Calculated properties

tetragonal Li2CN2 (space group I4/mmm, No. 139), under biaxial strain of -0.5% in the (001) plane; optB88-vdW; calculated direct band gap: 3.651 eV
monoclinic C5FeO5 (space group C2/c, No. 15), external pressure of 1 GPa; LDA+U (remark: doubtful); harmonic mean of the directional hole effective masses: 5.221 m_0
orthorhombic NiPtCuAl3 (space group Pmm2, No. 25); PBEsol+DMFT; largest persistent d-electron local moment in the paramagnet: 0.253 μ_B; maximum equal-time d-shell moment: 0.990 μ_B; mass enhancement factor: 1.427
tetragonal IrRhIn4 (space group P4/mmm, No. 123); PBEsol+DMFT; largest persistent d-electron local moment in the paramagnet: 0.039 μ_B; maximum equal-time d-shell moment: 1.095 μ_B; mass enhancement factor: 1.025
monoclinic AgCuInTe3 (space group Cm, No. 8); LDA; average volume per atom: 29.0 Å³/atom
LaYSn2Sb2O12 (space group P31m), +0.75% biaxial strain in the (0001) plane; PBEsol; average electron effective mass: 0.49 m_0
BaPbBr (space group R-3m); vdW-DF-cx; formation energy: -1.55 eV/atom
rhombohedral NiCdF6 (space group R-3, No. 148), ε_[0001] = -1%, uniaxial; HSE06; calculated direct band gap: 3.857 eV; harmonic mean of the directional hole effective masses: 3.234 m_0
trigonal W2TaSe4Te2 (space group P3m1, No. 156); mBEEF; DOS within ~0.2 eV of E_F: 0.520 states/eV per atom
Cd4GeSiO8 (space group P2/m), +2.4% biaxial strain in the (010) plane; PBEsol; average volume per atom: 11.5 Å³/atom
rhombohedral Ti3Si4C7 (space group R3m, No. 160), (0001)-plane biaxial strain: +2.4%, cell clamped out of plane; r²SCAN; harmonic mean of the directional hole effective masses: 0.718 m_0; E(ε) − E(0): 18.81 meV per atom; average in-plane stress (tensile positive): 10.52 GPa
Cs2Hg2Br2I3Cl (space group Pm); r²SCAN; average volume per atom: 45.4 Å³/atom
orthorhombic Ti2Tl3 (space group Fdd2, No. 43); r²SCAN; formation energy: 0.18 eV/atom
cubic Mg3CuN (space group Pm-3m, No. 221); r²SCAN; average volume per atom: 14.8 Å³/atom
tetragonal Mg3BN3 (space group P4/mmm, No. 123), ε_[001] = +1.5%, uniaxial; HSE06; cell length a: 3.069 Å; lattice parameter c: 7.977 Å; crystallographic density D_x: 2.779 g/cm3; average distance from each atom to its closest neighbor: 1.760 Å; shortest N–X distance (X in the first shell): 1.340 Å; longest N bond length in the first coordination shell: 2.170 Å [observed: Mg3BN3 (hexagonal, Mg3BN3(I), low-pressure phase, P63/mmc): density = 2.39 g/cm³]
BiSeBr (space group P63mc); QSGW; calculated direct band gap: 2.487 eV [observed: BiSeBr (Pnma): smallest direct gap = 1.54 eV (film, room-temperature photoluminescence peak)]
Sr2NiTaO6 (space group Fm-3m), spins ferromagnetic; MS-PBEl; DOS within ~0.4 eV of E_F: 0.145 states/eV per atom; spin polarization around the Fermi energy: 98.41 %; highest spin moment of any atom: 1.029 μ_B
rhombohedral C4Cl3CoO4Si (space group R3, No. 146); PET-OMat-S+D3(BJ) (machine-learned potential); average volume per atom: 19.2 Å³/atom
monoclinic Mg3ZnSe3Te (space group Pm, No. 6); r²SCAN; crystallographic density D_x: 3.861 g/cm3; average distance from each atom to its closest neighbor: 2.542 Å; cell length a: 6.899 Å; unit-cell edge length b: 4.260 Å; lattice parameter c: 7.357 Å; β (conventional cell): 90.29 degrees
monoclinic FeCoPt4 (space group P21/m, No. 11); PBEsol+DMFT; largest persistent d-electron local moment in the paramagnet: 2.750 μ_B; maximum equal-time d-shell moment: 2.925 μ_B
orthorhombic CoAlNO (space group Pmc21, No. 26); r²SCAN (remark: not the ground state); calculated E_g: 1.03 eV
monoclinic Cu2GeS3 (space group Cc), -3% biaxial strain in the (100) plane; PBEsol (remark: doubtful: two programs disagree under PBEsol); E(ε) − E(0): 17.91 meV per atom
monoclinic Nb2MoAl12 (space group Cm, No. 8), ε_[010] = -0.5%, uniaxial; r²SCAN; longest Mo bond length in the first coordination shell: 2.842 Å; average transverse strain: 0.115 %
tetragonal Y2Co4Si3P (space group P4mm, No. 99), ε_[110] = -1%, uniaxial; r²SCAN; average transverse strain: 0.245 %